Calculated properties

## Pb₂TeS in No. 166
mBJ results
theoretical smallest valence-to-conduction band gap at the same k-point: 1.038 eV

## NbScPb₂O₆ in No. 123
rSCAN results
theoretical smallest valence-to-conduction band gap at the same k-point: 1.730 eV
lab value: NbScPb2O6 (alloy, Pm-3m): band gap 3.2 eV (optical absorption edge)

## cubic LaAlO3 in Pm-3m
PBE+D3(BJ) results
theoretical smallest valence-to-conduction band gap at the same k-point: 3.615 eV
lab value: LaAlO3 (perovskite, R-3c): band gap 5.6 eV

## pyrochlore Ta₂Ca₂O₇
revTPSS results
theoretical smallest valence-to-conduction band gap at the same k-point: 2.355 eV

## ScGe₂SbTe₅ in No. 156, -1% biaxial strain in the (0001) plane
rev-vdW-DF2 results
theoretical smallest valence-to-conduction band gap at the same k-point: 0.391 eV

## NaBr in Fm-3m, on the lattice of NaCl
GW (G0W0@PBE) results
theoretical smallest valence-to-conduction band gap at the same k-point: 7.179 eV
lab value: unstrained NaBr (rock salt, Fm-3m): band gap 7.1 eV (mostly low-temperature values)

## Ge₂SnN₄ in No. 6
HSE06@PBE results
theoretical smallest valence-to-conduction band gap at the same k-point: 2.424 eV

## YTlO3 in R32, on the lattice of YInO3
DFT-PBEsol results
theoretical smallest valence-to-conduction band gap at the same k-point: 1.460 eV

## wurtzite BN, +1% uniaxial strain along [0001]
DFT-r2SCAN results
theoretical smallest valence-to-conduction band gap at the same k-point: 8.876 eV
lab value: BN (hexagonal (layered), P63/mmc): smallest direct gap 6.42 eV (film, 300 K, photocurrent excitation spectroscopy)

## Cd₅SSe₄ in No. 160
DFT-PBEsol results
theoretical smallest valence-to-conduction band gap at the same k-point: 0.497 eV

## ZrLi₈O₆ in No. 148, +1.8% shear strain between [11-20] and [1-100]
HSE06@PBE results
theoretical smallest valence-to-conduction band gap at the same k-point: 7.208 eV

## forsterite (Mg₂SiO₄)
HSE06@PBE results
theoretical smallest valence-to-conduction band gap at the same k-point: 6.726 eV
lab value: optical gap 7.5 eV (forsterite, single crystal, onset of absorption, possibly excitonic, band gap may be higher, optical transmission)